Simulation summary

| Formula | Space group | Case | Theory | Remark | Result | measured |
|---|---|---|---|---|---|---|
| Rh2USi2 | Fmmm | +2.25% biaxial strain in the (110) plane | DFT (PBEsol) | - | longest Si–X distance (X = first-shell neighbor) 2.414 Å; εzz (z normal to the (110) plane) -0.983 % | - |
| ordered Ti2Te2.5S0.5 | C2/m | on the lattice of Zr4Te5S | DFT (PBEsol) | - | DOS near EF (about ±0.2 eV) 0.533 states/eV per atom | - |
| Ba2SiS4 (barium orthothiosilicate) | Ama2 | - | DFT (PBEsol) | - | effective mass of electrons 0.87 m₀ | - |
| Li2HgSiSe4 | Ama2 | - | DFT (PBEsol) | - | transverse elastic wave velocity in the polycrystal 1.670 km s⁻¹; Debye temperature (elastic) 193.6 K | - |
| alpha-beryllium dichloride | Ibam | - | r2SCAN+D3(BJ) | doubtful | harmonic mean of the directional hole effective masses 2.864 m₀ | - |
| ordered KPbAs0.5Sb0.25P0.25 | Cm | - | HSE06 hybrid DFT | - | computed direct band gap 0.885 eV | - |
| TiNaSe4 | P2_1/c | - | DFT-LDA | - | V/N 22.8 Å3/atom | volume = 23.86 Å³/atom (diffraction) |
| SnZn2Ni4Fe | P4/mmm | - | r2SCAN meta-GGA | not the ground state; doubtful | E_form -0.12 eV per atom | - |
| ordered Si0.5Ge0.5 | I-4 | - | PET-OMAD-S (machine-learned potential) | - | elastic modulus C44 56.68 GPa; Poisson's ratio νH in the Hill approximation 0.251; empirical-model Hv 6.859 GPa; speed of sound (longitudinal, polycrystalline) 5.893 km s⁻¹; transverse elastic wave velocity in the polycrystal 3.396 km s⁻¹; Debye temperature (elastic) 405.4 K | - |
| Fe4ReV | F-43m | - | PET-OMat-S (machine-learned potential) | - | speed of sound (longitudinal, polycrystalline) 5.460 km s⁻¹; transverse elastic wave velocity in the polycrystal 2.926 km s⁻¹; Debye temperature (elastic) 427.4 K | - |
| Sc5AgSe8 | I-4 | - | DFT (PBEsol) | - | V/N 22.6 Å3/atom | - |
| Mo4Ta3Nb2 | P-3m1 | - | DFT (PBEsol) | - | V/N 16.4 Å3/atom | - |
| ScCsH2P2O8 | P2_1/c | +3% uniaxial strain along [100] | DFT (PBEsol) | doubtful | effective mass of electrons 5.97 m₀ | - |
| rhombohedral BiFeO3 | R3c | - | HSE06 hybrid DFT | - | computed bandgap energy 3.33 eV | - |
| ordered Ta1.5Nb0.5WAg | Pmm2 | - | DFT-LDA | - | DOS near EF (about ±0.2 eV) 0.860 states/eV per atom | - |
| Cu6PtNb2Ti | P4mm | - | r2SCAN meta-GGA | - | DOS near EF (about ±0.2 eV) 0.788 states/eV per atom | - |
| C20Br14N4 | P-1 | at 3 GPa | r2SCAN+D3(BJ) | - | computed bandgap energy 1.24 eV | - |
| C12H12Cl4N2Pd | P-1 | - | rVV10 | - | effective mass of electrons 1.02 m₀ | - |
| ZnAg2Hf2F14 | C2/m | - | HSE06 hybrid DFT | - | computed bandgap energy 0.93 eV | - |
| Rh3MnHf4 | P4/mmm | +1.6% uniaxial strain along [110] | r2SCAN meta-GGA | - | average Poisson strain -0.507 % | - |
| Ta2TiGe6 | C222 | +0.8% uniaxial strain along [001] | r2SCAN meta-GGA | - | V/N 16.0 Å3/atom | - |
| In5AuSc | P4/mmm | -1% uniaxial strain along [001] | DFT (PBEsol) | - | V/N 22.8 Å3/atom | - |
| Mg9Te2SeC9 | P-62m | - | r2SCAN meta-GGA | - | crystal density 3.439 g/cm3; mean nearest-neighbour (NN) spacing 1.979 Å; a-axis length 6.491 Å; unit cell dimension c 8.746 Å; mean distance between the Mg site and its first-shell neighbors 2.553 Å | - |
| Au2LaO4 | I4_1/a | - | SevenNet-l3i5 (machine-learned potential) | - | lowest Γ-point phonon frequency excluding acoustic modes (imaginary reported as negative) 86.98 cm^-1 | - |
| Ga5CoLu | P4/mmm | - | r2SCAN meta-GGA | - | V/N 16.4 Å3/atom | - |
| LaGaAsBi | C222_1 | - | PET-MAD-S 1.6 (machine-learned potential) | - | bulk modulus K 60 GPa | - |
| Sn2HfS2Se4 | Cm | +2.4% uniaxial strain along [010] | PET-OMat-S+D3(BJ) (machine-learned potential) | - | strain energy per atom 4.170 meV atom⁻¹; applied uniaxial stress (σ > 0 for tension) 2.219 GPa | - |
| Os2PO5 | I41/amd | - | SCAN+rVV10 | - | V/N 11.6 Å3/atom | - |
| CoMn4Hf5 | P4/mmm | on the lattice of Hf5Ru4Co | PBEsol+DMFT | - | largest long-lived d-shell local moment in the paramagnetic state 1.003 μB; largest instantaneous d-electron local moment 2.151 μB; mass enhancement factor 1.699 | - |
| Pt4NbS6Se4 | P3m1 | +2.4% uniaxial strain along [11-20] | HSE06 hybrid DFT | - | computed bandgap energy 0.00 eV | - |
| Al2NiRu | P4/mmm | - | r2SCAN+rVV10 | - | E_form -0.73 eV per atom | - |
| CH7N7O4 | Pc | - | DFT-LDA | doubtful | harmonic mean of the directional hole effective masses 4.625 m₀ | - |